| formula | symmetry | system | lab value | method | remark | volume [Å^3/atom] |
|---|---|---|---|---|---|---|
| tetragonal Rb<sub>2</sub>HgSnSe<sub>4</sub> | No. 121 | - | - | DFT-HSE06 | - | 31.8 |
| hexagonal Ni<sub>7</sub>AuIn<sub>4</sub> | No. 187 | - | - | DFT-r2SCAN | - | 14.5 |
| tetragonal Sn<sub>2</sub>PbS<sub>3</sub> | No. 139 | - | - | rVV10 | - | 26.2 |
| monoclinic CdClI | No. 10 | - | - | HSE06+D3 | - | 31.6 |
| TlCdSbBr6 | P312 | - | - | vdW-DF3-opt2 | - | 35.0 |
| tetragonal Ga<sub>2</sub>SiO | No. 122 | - | - | BEEF-vdW | - | 17.6 |
| Sc4In2BN7 | I4mm | - | - | DFT-r2SCAN | - | 11.4 |
| monoclinic Fe<sub>10</sub>InSn | No. 12 | - | - | DFT-PBEsol | - | 12.3 |
| YLuN2 | P-3m1 | at 8 GPa | - | DFT-PBEsol | - | 13.1 |
| Ta5Ru | C2/m | -1.5% biaxial strain in the (001) plane | - | MACE-MPA-0 (machine-learned potential) | - | 17.2 |
| hexagonal LiO | - | [1-100] axis strained uniaxially by +0.75% | unstrained LiO (P63/mmc): volume 8.47 Å³/atom (diffraction) | DFT-HSE06 | - | 8.1 |
| trigonal Ga<sub>7</sub>AlTe<sub>8</sub> | No. 156 | - | - | rVV10 | - | 31.7 |
| monoclinic Pd<sub>3</sub>Si<sub>4</sub> | No. 12 | +3% biaxial strain parallel to (100) | - | SevenNet-0 (machine-learned potential) | - | 16.4 |
| tetragonal Fe<sub>4</sub>Cd<sub>3</sub>Ge | No. 123 | - | - | PET-OMat-S (machine-learned potential) | - | 15.2 |
| cubic MnAl | No. 221 | -0.5% biaxial strain parallel to (110) | - | DFT-r2SCAN | - | 13.7 |
| rhombohedral PbReF<sub>6</sub> | No. 166 | - | - | SevenNet-0 (machine-learned potential) | - | 14.6 |
| trigonal MgZn<sub>2</sub>O<sub>3</sub> | No. 156 | - | - | rigid-ion Morse (force field) | - | 11.8 |
| monoclinic IrMn<sub>3</sub>Ag<sub>2</sub> | No. 6 | - | - | PET-OMat-S (machine-learned potential) | doubtful | 15.8 |
| BaPbHgO2I2 | Cm | - | - | DFT-PBEsol | - | 26.7 |
| monoclinic YbHOSe | No. 11 | - | - | DFT-r2SCAN | - | 15.8 |
| monoclinic HfSnPt<sub>2</sub>Te<sub>8</sub> | No. 10 | - | - | rev-vdW-DF2 | - | 28.3 |
| tetragonal AuPd<sub>2</sub>In<sub>2</sub> | No. 107 | - | - | DFT-HSE06 | - | 18.6 |
| cubic PdAl<sub>2</sub> | No. 225 | -0.5% biaxial strain parallel to (110) | - | SevenNet-l3i5 (machine-learned potential) | - | 17.4 |
| monoclinic C<sub>14</sub>H<sub>8</sub>S<sub>6</sub> | No. 14 | - | volume 13.42 Å³/atom (298 K, diffraction) | HSE06+D3(BJ) | doubtful: the cell isn't fully relaxed | 12.7 |